Calculated properties

RuIrTe4 (P21/c) by r2SCAN+rVV10 -> energy of formation -0.34 eV/atom
tetragonal Bi6SrBa (#123), H interstitial defect (H_i) by r2SCAN+rVV10 (remark: in a cell of 8 atoms) -> binding energy of one added H atom -0.62 eV, volume that one added H atom takes up 6.4 Å³
tetragonal CoBa3O5 (#140) by r2SCAN+U -> density 5.92 g/cm³, energy above competing phases -12 meV/atom
tetragonal AlCuP4 (#76) by r2SCAN+rVV10 -> energy of formation -0.32 eV/atom
tetragonal VTiO4 (#84) by HSE06 -> theoretical least direct gap 1.75 eV
NiAs-type MgTe (#194), (10-12)-oriented surface by r2SCAN -> surface energy 0.42 J/m2
tetragonal Co4Fe5 (#139) by r2SCAN -> energy of formation -0.15 eV/atom
CsScTe2 (P63/mmc) by r2SCAN+rVV10 -> bulk modulus 34 GPa
CaCr2O4 (Pnma) by r2SCAN+U -> largest atomic moment 2.42 μB, magnetisation 0.00 T, lead of parallel spins over the best other order -13 meV per magnetic atom; vs experimental value: ordered moment = 2.88 μB (for Cr, 1.5 K, neutron powder diffraction)
LuPaO4 (C2/m) by r2SCAN -> volume 12.6 Å³/atom
tetragonal TiZrSi (#129) by r2SCAN -> shear modulus 77 GPa, Young's modulus 194 GPa
monoclinic Zn2Hg2Se3S (#5) by r2SCAN+rVV10 -> density 6.77 g/cm³, energy above competing phases 41 meV/atom, cohesive energy 2.54 eV/atom
orthorhombic Os2ThP2 (#62), (113)-oriented surface by r2SCAN -> surface energy 1.66 J/m2
orthorhombic Ga3Be4Ge2As3Te4 (#17), (201)-oriented surface by r2SCAN+rVV10 -> surface energy 0.80 J/m2
orthorhombic InB3O5 (#19) by HSE06 -> theoretical least direct gap 1.32 eV, theoretical band gap with spin-orbit coupling 1.34 eV, density 3.18 g/cm³, energy above competing phases -9 meV/atom
orthorhombic Zn2LiF5 (#63) by r2SCAN -> energy of formation -2.70 eV/atom